compound	symmetry	system	experimental value	method	remark	result
PdSnS	P2_13	(001) surface plane, 6.1 Å thick film	-	r2SCAN	-	ionization potential 4.72 eV
V5Cr3	-	thin film exposing the (110) face, ca. 8 Å thick, outermost chromium exchanged for titanium	-	PBEsol	-	work function 4.68 eV
neptunium tribromide	P6_3/m	-	volume 29.73 Å³/atom (diffraction)	PET-OMat-S (machine-learned potential)	-	volume 30.7 Å³ per atom
tetragonal iron disilicide	-	-	-	PBEsol+DMFT	-	largest lasting moment of a d shell in the paramagnet 0.202 μB; largest instantaneous moment of a d shell 1.573 μB
Cd4ZnSe2Te3	Imm2	point defect Vac_Cd[0] (site 4 of 4), 30 atoms/cell	-	r2SCAN	doubtful: the moment doesn't fit the electron count, so bands are partly filled on this k-mesh	net spin moment of the cell 1.238 μB; largest spin moment on one atom 0.227 μB
Sr2ZnPBi	Cmc2_1	(110) surface plane, 8.5 Å thick film	-	PBEsol	-	electron affinity 2.22 eV
ZrPtGa2	Pnma	neutral Ga vacancy (next to 3 Ga, 2 Pt and 4 Zr), 32-atom cell, from the pure elements	-	r2SCAN	-	formation energy 2.15 eV
RbNaCdO2	C2/c	(001) surface plane, 9.6 Å thick film	-	LDA	-	electron affinity 2.62 eV
ZrTiSi	I4/mmm	(001) surface plane, 14.7 Å thick film	-	HSE12s	doubtful: it includes the strain energy of another functional's geometry	surface energy 1.84 J/m²
Ga2S5	C2/m	-	-	rev-vdW-DF2	-	volume 21.2 Å³ per atom
CrMoPt2Pd2	Pmm2	-	-	PBEsol	-	volume 14.1 Å³ per atom
Hf2Ni2GaBi	I-42d	-	-	PBEsol	-	bulk modulus 134 GPa
Pd2Si	Fm-3m	As substituting for Si, 1 in 8	-	optB88-vdW	doubtful: it includes the strain energy of another functional's geometry	substitution energy 0.98 eV
WRu3Al2	-	thin film exposing the (110) face, approximately 8 Å thick, {110} in cubic notation, with gallium replacing the outermost aluminum	-	PBEsol	-	theoretical band gap 0.00 eV
Mg2PtPd3	Cmmm	(010) surface plane, 18.2 Å thick film	-	optPBE-vdW	-	density of states within about 0.2 eV of the Fermi level 0.511 states/eV per atom
SrMgSn	Pnma	(100) surface plane, 16.2 Å thick film	-	LDA	-	work function 4.31 eV
Y3PdNiCuAl3	P3	point defect Ni_Al[0], relative to the pure elements, supercell of 27 atoms	-	r2SCAN+rVV10	-	formation energy 1.19 eV
Pd6InSb	P4/mmm	point defect Vac_Sb[0], 32 atoms/cell	-	r2SCAN+SOC	-	density of states within about 0.4 eV of the Fermi level 0.668 states/eV per atom
AsP3	Pm	2D sheet, 3-layer slab	-	rVV10	doubtful	cleavage energy 0.41 J/m²
CaAg2S2	P-3m1	-	-	SevenNet-0 (machine-learned potential)	-	lowest optical phonon at the zone centre (negative if imaginary) 70.88 cm⁻¹
MgTi5Ni6	C2/m	neutral Ti vacancy (site 2 of 3), 24-atom cell	-	PBEsol	-	density of states within about 0.4 eV of the Fermi level 0.956 states/eV per atom
ScZrN2	P4/mmm	point defect Sb_Sc, substitution level 1/8	-	HSE06	-	substitution energy 7.86 eV
lithium aluminum selenide	I-42d	-	-	revTPSS	-	mean electron effective mass 0.40 electron masses
Mg3Cd5S6Se2	Cm	point defect Vac_Mg[0] (next to 3 S and 1 Se), 32 atoms/cell	-	r2SCAN	-	mean outward shift of the defect site's first shell of neighbours -0.061 Å; largest shift of a host atom 0.324 Å
ZrSeTe	Cm	-	-	SG4	-	density of states within about 0.4 eV of the Fermi level 0.262 states/eV per atom
Hf2CSn	R3m	(11-20) surface plane, 4.9 Å thick film	-	PBEsol	-	density of states within about 0.2 eV of the Fermi level 0.731 states/eV per atom
PdGaAl	I4mm	(100) surface plane, 10.0 Å thick film	-	HISS	-	work function 4.46 eV
Ge3O4	Pbam	(010) surface, 8.4 Å film	-	MACE-MPA-0 (machine-learned potential)	-	surface energy 0.26 J/m²
chalcopyrite copper aluminum diselenide	-	point defect Mn_Al, substitution level 1/8	undoped CuAlSe2 (I-42d): band gap 2.6 eV	HSEsol	-	theoretical widest gap near the Fermi level 1.899 eV; theoretical gap between filled and empty levels 0.000 eV; net spin moment of the cell 4 μB; largest spin moment on one atom 4.361 μB
CsTiTe2	C2/c	(001) surface plane, 11.8 Å thick film	-	r2SCAN+D3(BJ)	-	net magnetic moment 0.25 μB per atom
ZrNi4Cu	F-43m	Pd substituting for Ni, 1 in 16	-	HSE12	-	density of states within about 0.4 eV of the Fermi level 0.354 states/eV per atom
V3Mo2Ru	Cmmm	(010) surface plane, 19.2 Å thick film	-	SG4	-	theoretical band gap 0.00 eV